vdW-DF-cx gives ScPt2Cd (space group P4/mmm) a density of states N(E) averaged over approximately E_F ± 0.2 eV of 0.290 states/eV per atom and an average Fermi velocity of 7.286 10⁵ m/s.

PET-OMat-S (machine-learned potential) predicts that hexagonal intermetallic Y3Au2Mg3 (space group P-62m) has an elastic stiffness coefficient c44 of 26.83 GPa, a ν_H of 0.353, a polycrystalline P-wave velocity of 3.689 km s⁻¹, an aggregate shear-wave velocity V_S of 1.756 km s⁻¹ and a Debye temperature (elastic) of 201.2 K.

r²SCAN+D3(BJ) gives monoclinic C7H4F2Se (space group P2_1/m) a bulk modulus of 8 GPa.

HSE06 predicts that stannite-type Cu2HgSiTe4 (at p = 4 GPa) has a cell volume per atom of 26.4 Å³/atom.

LDA gives triclinic C10H12P2O4 (space group P-1) an electron effective mass m* of 1.70 m_e.

PET-OMat-S+D3(BJ) (machine-learned potential) predicts that orthorhombic CIP (space group Pmmn) has a cell volume per atom of 30.1 Å³/atom.

PBEsol predicts that U2Rh2Sn (space group P4/mbm) (+4.5% biaxial strain in the (001) plane, other dimensions held) has a density of states N(E) averaged over approximately E_F ± 0.2 eV of 2.528 states/eV per atom, a degree of spin polarisation around E_F of 63.48 %, a largest local spin magnetic moment μ_spin of 1.451 μ_B, a strain energy per atom of 72.16 meV per atom and a mean biaxial stress (tension positive) of 11.47 GPa. Experimentally, unstrained U2Rh2Sn (P4/mbm) has an ordered moment of 0.5 μB (single crystal, for U, single-crystal neutron diffraction).

LDA+SOC gives tetragonal KLaCl4 (potassium lanthanum chloride) (space group P4/mmm) (lattice fixed to that of KLaBr4) a calculated E_g of 3.04 eV.

HSE06 predicts that tetragonal intermetallic Ta8Ru3Zn (space group P4/mmm) has a density of states N(E) averaged over approximately E_F ± 0.4 eV of 0.573 states/eV per atom, a G_VRH of 79.06 GPa, a Hill Young's modulus E_H of 213.4 GPa, an elastic stiffness coefficient c11 of 311.9 GPa, an elastic stiffness coefficient c12 of 259.1 GPa and an elastic stiffness coefficient c13 of 166.9 GPa.

r2SCAN gives trigonal Ga2AlNSb2 (space group P3m1) a density of states N(E) averaged over approximately E_F ± 0.4 eV of 0.192 states/eV per atom.

PET-OMAD-S (machine-learned potential) gives SrIr2Si2 (space group I4/mmm) a cell volume per atom of 17.5 Å³/atom.

r2SCAN gives tetragonal intermetallic IrNiCu3Al5 (space group P4mm) a calculated density of 7.490 g cm⁻³, an average nearest-neighbor distance of 2.539 Å, a lattice constant a of 2.948 Å, a c lattice constant of 14.71 Å and an average Ir-site bond length (14 nearest neighbors) of 2.751 Å.

LDA gives orthorhombic Sc5AsTe4 (space group Immm) a density of states N(E) averaged over approximately E_F ± 0.2 eV of 0.749 states/eV per atom.

PET-MAD-S 1.6+D3(BJ) (machine-learned potential) gives CCl3F3Pb (space group C2/m) an enthalpy of formation of -1.22 eV per atom.

MACE-MPA-0 (machine-learned potential) predicts that Cu2HgSiSeTe3 (space group Cm) has a bulk modulus of 47 GPa.

LDA predicts that tetragonal BaAl2SnO6 (barium aluminum tin oxide) (space group P4/mmm) (at p = 12 GPa) has a density of states N(E) averaged over approximately E_F ± 0.2 eV of 0.169 states/eV per atom.

r2SCAN predicts that monoclinic MgSn2Se3 (magnesium tin selenide) (space group C2/m) (ordered variant in C2/m) has an electron effective mass m* of 0.23 m_e.

optB86b-vdW predicts that orthorhombic Pb2CdS2Se (space group Imm2) has a calculated min. direct gap of 1.118 eV.

RPA@r²SCAN gives hexagonal SnTe2 (tin telluride) (space group P6_3mc) an enthalpy of formation of -0.13 eV per atom.

LDA gives orthorhombic Ba3PbO4 (barium lead oxide) (space group Cmmm) (remark: without LO-TO splitting) an ω_max(Γ) of 403 1/cm.

PET-MAD-S 1.6 (machine-learned potential) gives orthorhombic intermetallic Ti5Al (space group Cmmm) (-0.8% biaxial strain parallel to (001)) a cell volume per atom of 16.8 Å³/atom.

PBEsol predicts that tetragonal AgAuZnSiS4 (space group I-4) has a lowest optical-branch frequency at the BZ center (negative for an imaginary mode) of -25.02 1/cm.

r2SCAN predicts that rhombohedral intermetallic Nb2PtCo3 (space group R-3m) (uniaxial strain ε = +2% along [1-100]) has a mean transverse strain ε_trans of -0.582 %.

TASK gives monoclinic CaCoF5 (calcium cobalt fluoride) (space group C2/m) a calculated E_g of 1.02 eV.